DFT results

Task: estimate the r²SCAN result for Nb2ZrHfO8 (space group Amm2, orthorhombic) (-2% biaxial strain in the (001) plane).
Answer: cell volume per atom 10.5 A^3/atom

Q: What does PBE give for Ba2CsAsBr2 (space group P-6m2, hexagonal) (+0.75% biaxial strain in the (0001) plane)?
A: The cell volume per atom is 42.6 A^3/atom.

Task: estimate the PBEsol result for Ga2ScN3 (space group Cm, monoclinic).
Answer: cell volume per atom 12.3 A^3/atom

When NiAl (Pm-3m) is measured, the volume is 11.96 Å³/atom (diffraction).
Q: What does MEAM (force field) give for B2 nickel monoaluminide?
A: The cell volume per atom is 11.9 A^3/atom.

Experiment gives unstrained Ni (Fm-3m) a volume of 10.94 Å³/atom (diffraction).
Q: What does PBE give for nickel (Ni) (+0.8% biaxial strain in the (111) plane)?
A: The cell volume per atom is 11.0 A^3/atom.

Q: What does PBE+D4 give for AlGa2PAs2 (space group Imm2, orthorhombic)?
A: The cell volume per atom is 22.0 A^3/atom.

Q: What does MACE-MPA-0 (machine-learned potential) give for Sc2AlGa3N6 (space group Pm)?
A: The cell volume per atom is 10.2 A^3/atom.

Task: estimate the rigid-ion Morse (force field) result for ordered Ge0.5Si0.5O2 (space group C2, monoclinic) (at 12 GPa).
Answer: cell volume per atom 12.4 A^3/atom